formula; space group; case; method; remark; result; expt.
Nb₂PtLi₃; Pmm2, orthorhombic; -; PET-OMat-S (machine-learned potential); doubtful: it relaxed to a cell whose proportions differ from the given one's by over 8%; formation energy 0.13 eV/atom; -
beta-lithium nitride; P6₃/mmc, hexagonal; shear strain of +1.5% between the [11-20] and [1-100] directions; LDA; -; mean electron effective mass 0.32 m_e; -
CrFe₂Cu; I4/mmm, tetragonal; -; MACE-MPA-0 (machine-learned potential); -; volume 11.9 Å³/atom; -
CuInTe2; Pmn21; -3% biaxial strain in the (001) plane; PET-OMAD-S (machine-learned potential); -; volume 29.1 Å³/atom; unstrained CuInTe2 (I-42d): volume 29.33 Å³/atom (diffraction)
Zr₃Pt₄Sb₂As₂; I-42m, tetragonal; -; AM05; -; calculated smallest direct gap 1.102 eV; -
ordered Ta₀.₇₅Nb₀.₂₅Al₃; Im-3m, cubic; -; SevenNet-0 (machine-learned potential); without LO-TO splitting; highest zone-center phonon frequency 312 cm-1; -
C₁₈H₈N₄O₂; C2/m, monoclinic; [100] axis strained uniaxially by -1%; HSE06+D3(BJ); -; calculated smallest direct gap 2.799 eV; -
PdPt₂NiGe₂; P3m1, trigonal; -; N12; -; density of states within about 0.2 eV of the Fermi level 0.422 states/eV per atom; -
NbV7B8; C2; +1% biaxial strain in the (001) plane; PBEsol; -; volume 9.3 Å³/atom; -
ordered Ba₀.₅Sr₀.₅TiO₃; Pmm2, orthorhombic; -; MACE-MPA-0+D3(BJ) (machine-learned potential); without LO-TO splitting; highest zone-center phonon frequency 770 cm-1; -
YScNb₃C₄; Cm, monoclinic; +2.4% equibiaxial strain in (001); PET-OMAD-S (machine-learned potential); -; "energy relative to the unstrained cell 18.49 meV/atom; mean in-plane stress, positive in tension 8.836 GPa"; -
Li₂AgAsI₆; R-3, rhombohedral; at 6 GPa; PBEsol; -; mean electron effective mass 0.32 m_e; -
C₁₀HgMn₂O₁₀; P-1, triclinic; -; sX-LDA; -; calculated band gap 3.24 eV; -
Lu₂S₂Te; P-3m1, trigonal; -; r²SCANh; -; calculated smallest direct gap 3.166 eV; -
PbMg7S6Se2; P3m1; -; PBEsol+D3(BJ); doubtful: it includes the strain energy of another functional's geometry; formation energy -1.25 eV/atom; -
FeIr₃Ga₄; Im-3m, cubic; -; PBEsol; -; calculated band gap 0.00 eV; -